First-principles data

Calculations on rhombohedral silver platinum bromide (Ag2PtBr6) (#148) with HSE06 yield a calculated least direct gap of 2.17 eV.
Calculations on triclinic NaH2S2O7F (#2) with r²SCAN+rVV10 yield a net moment of 0.00 μB/atom.
With r²SCAN, we obtain for beta-Li3PO4 (Pmn21) a volume of 9.6 Å³/atom. When it is measured, the volume is 9.72 Å³/atom (diffraction).
With r²SCAN, we obtain for monoclinic Li4AlSbO6 (#5) a volume of 8.9 Å³/atom.
Calculations on monoclinic rubidium lithium magnesium oxide (RbLiMgO2) (#12) with r²SCAN yield a net moment of 0.00 μB/atom.
With r²SCAN+rVV10, we obtain for CsCrI3 (Pbcn) a splitting of the conduction edge between the spins of 0.00 eV.
With r²SCAN, we obtain for tetragonal gadolinium platinum phosphide (GdPt3P) (#129) a density of 14.55 g/cm³, an energy above competing phases of -27 meV/atom, a cohesive energy of 5.97 eV/atom and a states at Fermi level of 0.41 per eV per atom.
Calculations on Bi2GeTe4 (R-3m) with r²SCAN+rVV10 yield a net moment of 0.00 μB/atom.
Calculations on monoclinic iron oxide (Fe7O10) (#8) with r²SCAN+U yield a net moment of 0.00 μB/atom.
With r²SCAN, we obtain for monoclinic Mn3CrPN5 (#4) a largest atomic moment of 3.76 μB, a magnetisation of 0.21 T and a lead of parallel spins over the best other order of -219 meV per magnetic atom.
With r²SCAN, we obtain for triclinic sodium gadolinium copper iodide (NaGdCuI5) (#2) a density of 4.66 g/cm³, an energy above competing phases of 39 meV/atom and a cohesive energy of 3.10 eV/atom.
With r²SCAN, we obtain for Cs2NiO3 (Immm) a volume of 20.9 Å³/atom.
Calculations on rhombohedral PH2Cl2 (#160) with r²SCAN+D4 yield a volume of 20.8 Å³/atom.
With r²SCAN, we obtain for L1₀-ordered AgAu a calculated band gap of 0.00 eV.
With r²SCAN+rVV10, we obtain for rhombohedral lanthanum actinium iron oxide (LaAcFe2O6) (#148) an energy of formation of -2.85 eV/atom.
With r²SCAN, we obtain for ThMn2Cu2 (I4/mmm) a largest atomic moment of 3.92 μB, a magnetisation of 0.00 T, a size of the spin polarisation at Fermi level of 0.0 % and a lead of parallel spins over the best other order of -55.4 meV per magnetic atom.